At the SevenNet-l3i5 (machine-learned potential) level, chromium disulfide (#227) (Fd-3m symmetry before optimization) (remark: doubtful: it includes the strain energy of another functional's geometry) shows an energy relative to the 1T phase of 2.36 meV/atom.

At the PBE level, Sn2Si4C5Ge (#156) ((0001) biaxial strain, ε = +3%) shows a density of states within about 0.4 eV of the Fermi energy of 0.083 states/eV per atom, a strain energy per atom of 22.21 meV/atom and a mean in-plane stress σ_∥ (positive = tensile) of 8.516 GPa.

According to PET-MAD-S 1.6 (machine-learned potential), K2ZnSiSe4 (I-4) (remark: without LO-TO splitting) has a highest phonon wavenumber at q = 0 (without LO–TO splitting) of 411 cm⁻¹.

According to MACE-MPA-0+D3(BJ) (machine-learned potential), a 2D sheet of Sn2CO2 (remark: without LO-TO splitting) has a highest phonon wavenumber at q = 0 (without LO–TO splitting) of 545 cm⁻¹.

According to PET-OMat-S (machine-learned potential), AgTa2Sb3 (#115) has a C44 of 65.48 GPa.

As measured, BN (R3m) has a highest zone-centre phonon of 1366 cm⁻¹ (rhombohedral, ABC stacking, powder, Raman spectroscopy). According to vdW-DF-cx, r-boron nitride (remark: without LO-TO splitting) has a highest phonon wavenumber at q = 0 (without LO–TO splitting) of 1387 cm⁻¹.

According to HSE06@PBE, In4GaAlP6 (#8) (sheared by +1.12% between the [001] and [010] axes) has a theoretical band-gap energy of 1.8 eV.

According to PBE, AgCd2FeTe4 (#8) (under biaxial strain of +3% in the (001) plane, other dimensions fixed) has a mean distance to the closest neighbouring atom of 2.747 Å, a d_min(Te–first shell) of 2.601 Å and a longest Te bond length in the first coordination shell of 2.933 Å.

According to MACE-MPA-0 (machine-learned potential), ordered InGa0.5Al0.5O3 (#187) (remark: without LO-TO splitting) has a highest phonon wavenumber at q = 0 (without LO–TO splitting) of 685 cm⁻¹.

As measured, Al2Cu (I4/mcm) at ambient pressure has a volume of 14.96 Å³/atom (diffraction). At the PBE+D3 level, fluorite-type Al2Cu (P = 20 GPa) shows a V/N of 14 Å3/atom.

At the r2SCAN level, TaMo (#166) ((0001) biaxial strain, ε = +1.5%) shows a strain perpendicular to the (0001) plane of -1.445 %.

According to MACE-MPA-0 (machine-learned potential), ZnMn3O7 (#148) ((0001) biaxial strain, ε = -2%) has a strain energy per atom of 9.940 meV/atom and a mean in-plane stress σ_∥ (positive = tensile) of -6.993 GPa.

At the PET-OMat-S (machine-learned potential) level, YAlN2 (Pm) shows a V/N of 12 Å3/atom.

According to HSE06, Ge2Si (#156) has a theoretical band-gap energy of 1.1 eV.

At the PET-OMat-S (machine-learned potential) level, La2MgTl (#225) (remark: without LO-TO splitting) shows a highest phonon wavenumber at q = 0 (without LO–TO splitting) of 174 cm⁻¹.

According to PBE, GaAlO3 (C2/m) (on the lattice of InAlO3) has a mean distance to the closest neighbouring atom of 1.927 Å and an average distance from the Ga site to its 6 nearest neighbors of 2.230 Å.

According to PET-OMat-S (machine-learned potential), Ru4Pt (#164) ((0001) biaxial strain, ε = -1%) has a strain energy per atom of 5.347 meV/atom and a mean in-plane stress σ_∥ (positive = tensile) of -6.166 GPa.

At the MACE-MPA-0+D3(BJ) (machine-learned potential) level, PbSrZr2O6 (Pmm2) shows a min. optical phonon freq. at Γ (imag. as negative) of 51.30 cm⁻¹.

According to PBE, ScIn2GaO6 (#187) has an average electron effective mass of 0.23 mₑ.

At the PBE level, InGa5P3As3 (#156) (P = 3 GPa) shows a volumetric strain of -4.091 %.

At the SCAN level, BAl2As2Sb (#44) (remark: doubtful: it includes the strain energy of another functional's geometry) shows a formation energy from the elements of -0.2 eV atom⁻¹.

According to PET-OMat-S+D3(BJ) (machine-learned potential), ordered InSe0.5S0.5 (#187) has a bulk modulus K of 31 GPa.

According to PBE+D3(BJ), MgInSe2I (#10) has a V/N of 29 Å3/atom.

According to PBEsol, LiCrSSe (#8) has a D_calc of 4.359 g/cc, a mean distance to the closest neighbouring atom of 2.458 Å, an a-axis lattice constant of 5.991 Å, a length of lattice vector b of 3.531 Å, a cell length c of 6.122 Å and a conventional unit-cell parameter β of 90.45 °.